Computed values

TiCd (space group Pm-3m) was studied in MACE-MPA-0 (machine-learned potential), where its E_form equals 0.09 eV per atom. Within WC, Ge3Si (space group P6_3mc) (+1.5% shear deformation between [0001] and [1-100]) (remark: doubtful: the gap is so narrow that the bands may be crossed or inverted) is found to have a computed smallest direct gap of 0.168 eV. Within PW91, PbMgSSe (space group R3m) is found to have an atomic volume of 28.1 Å^3/atom. CsMnCl3 (space group R-3m) (+3% uniaxial strain along [1-100]) was studied in DFT (PBEsol) (remark: not the ground state), where its electron effective mass equals 1.46 m0. An ultrathin sheet of MoSSe was studied in PBE+rVV10L (remark: doubtful), where its electron affinity χ equals 3.67 eV. Within PET-OMAD-S (machine-learned potential), YGa5N6 (space group P2/m) is found to have a softest optical mode frequency at q = 0 (negative if unstable) of -53.49 cm^-1. HfTaSe4 (space group C2/m) was studied in DFT-LDA, where its computed bandgap equals 0.00 eV. Within PET-OMat-S (machine-learned potential), AuCu3 (space group R-3m) is found to have an atomic volume of 13.7 Å^3/atom. Measurements on AuCu3 (Pm-3m) find a volume of 13.08 Å³/atom (diffraction). A sheet of CrPCl (+3% uniaxial strain in its plane, at right angles to a shortest lattice vector) was studied in CHGNet 0.3.0 (machine-learned potential), where its energy relative to the unstrained structure equals 1.373 meV per atom and its 2D uniaxial stress σ (positive in tension) equals 0.417 N/m. PtPd2NiSi4 (space group Pm) (-1.5% biaxial strain parallel to (001)) was studied in DFT (PBE), where its computed bandgap equals 0.00 eV. Al4Sb3P (space group P-43m) was studied in HSE03, where its computed bandgap equals 1.29 eV. Within rev-vdW-DF2, B2 ruthenium aluminide (lattice fixed to that of RuGa) is found to have a B0 of 183 GPa. Measurements on unstrained RuAl (Pm-3m) find a bulk modulus of 208 GPa (polycrystal, experimental column of Table 8). V3B4 (space group Immm) (+1.6% biaxial strain in (001), no Poisson relaxation) was studied in MACE-MPA-0 (machine-learned potential), where its energy relative to the unstrained structure equals 11.36 meV per atom and its mean in-plane stress (negative in compression) equals 12.54 GPa. Within BLYP, Sn2GeSi2 (space group Imm2) ([100] axis strained uniaxially by +2.4%) is found to have a DOS within ~0.2 eV of EF of 0.059 states/eV per atom. Sr2ZrTiO6 (space group P4mm) was studied in DFT (PBEsol), where its ρ equals 5.213 g cm⁻³, its average nearest-neighbour interatomic distance equals 2.100 Å, its unit cell dimension a equals 4.003 Å, its c-axis lattice parameter equals 8.158 Å and its mean distance between the strontium site and the 4 closest atoms equals 2.642 Å. Within PBE+U, Cu2CoF4 (space group P4122) is found to have a net magnetic moment μ of 0.00 Bohr magnetons per atom.